Q: What does DFT-HSE06 give for cubic Sr2ScRuO6 (Fm-3m, No. 225) (remark: not the ground state)?
A: The volume is 12.6 Å^3/atom.

Q: What does PET-OMat-S (machine-learned potential) give for orthorhombic TiMo2 (Cmmm, No. 65)?
A: The volume is 15.8 Å^3/atom.

Task: estimate the PET-OMat-S (machine-learned potential) result for tetragonal MgCu2GeTe4 (I-42m, No. 121).
Answer: volume 29.2 Å^3/atom

Measurements on LiI (Fm-3m) find a volume of 27.00 Å³/atom (diffraction).
Task: estimate the PBEsol+D3(BJ) result for wurtzite lithium iodide.
Answer: volume 30.2 Å^3/atom